DFT results

hexagonal TaWN2 (P-6m2, No. 187) by rSCAN => electronic density of states near the Fermi level (within about 0.4 eV) 0.392 states/eV per atom
tetragonal CoAgCu2 (I4/mmm, No. 139) by SevenNet-0 (machine-learned potential) (remark: not the ground state; doubtful: it relaxed to a cell whose proportions differ from the given one's by over 8%) => elastic tensor component C44 47.55 GPa, ω_max(Γ) of the simulation cell 199.6 cm^-1
GaAlN2 (Pmn21) by HSE06@PBE => calculated VBM–CBM gap 4.03 eV
hexagonal LaTeF (P63mc, No. 186) by rSCAN => formation enthalpy -2.88 eV per atom
zinc-blende GaSb (F-43m) by DFT-r2SCAN => calculated VBM–CBM gap 0.41 eV [experiment: band gap 0.8 eV (80 K, optical absorption edge)]
trigonal InSn (P3m1, No. 156), 2/2 superlattice by DFT-PBE => electronic density of states near the Fermi level (within about 0.4 eV) 0.506 states/eV per atom
Bi2SSe2, 2D sheet, 2L, parallel orientation, Se eclipsing Se by r2SCAN+rVV10 => E_vac − E_CBM 4.99 eV
ZrTe2, sheet by PET-MAD-S 1.6 (machine-learned potential) (remark: doubtful: it includes the strain energy of another functional's geometry) => formation enthalpy -1.04 eV per atom